DFT results

## NaCsS (space group P6₃/mmc)
LDA results
volume: 29.5 Å³ per atom
measured: NaCsS (P4/nmm): volume = 30.43 Å³/atom (diffraction)

## BaLiSb (space group P4/nmm)
r2SCAN results
volume: 31.2 Å³ per atom
measured: BaLiSb (P63/mmc): volume = 31.22 Å³/atom (293 K, diffraction)

## KSrPdAg (space group Amm2)
SevenNet-l3i5 (machine-learned potential) results
volume: 31.6 Å³ per atom

## Zn₂Cd₃S₄Se (space group R3m)
PBE0+SOC results
volume: 23.8 Å³ per atom

## BaCu2As2 (space group P4/nmm)
HSE03 results
volume: 20.1 Å³ per atom

## AuPtLa₂ (space group R3̄m)
r2SCAN results
volume: 28.7 Å³ per atom

## Al₂Ru (space group I4/mmm)
r2SCAN-L results
volume: 13.7 Å³ per atom

## β-NaFeO2-type zinc germanium nitride, +1% strain applied along the [100] axis
r2SCAN results
volume: 11.4 Å³ per atom
measured: unstrained ZnGeN2 (Pna21): volume = 11.40 Å³/atom (diffraction)